Computed values

## hexagonal Hf₄C₂AsS (P6̄m2, #187)
DFT (r2SCAN) results
energy of formation: -1.3 eV/atom

## NbWGe (P4/nmm)
DFT-LDA results
remark: doubtful: it includes the strain energy of another functional's geometry
energy of formation: -0.2 eV/atom

## LaMnO3 (R-3)
DFT (PBEsol) results
remark: not the ground state
energy of formation: -2.7 eV/atom
experimental value: LaMnO3 (Pnma): formation enthalpy = -1425 kJ/mol (298.15 K, experimental standard enthalpy)

## orthorhombic MoTeSe (Pmn2₁, #31)
SCAN+rVV10 results
energy of formation: -0.2 eV/atom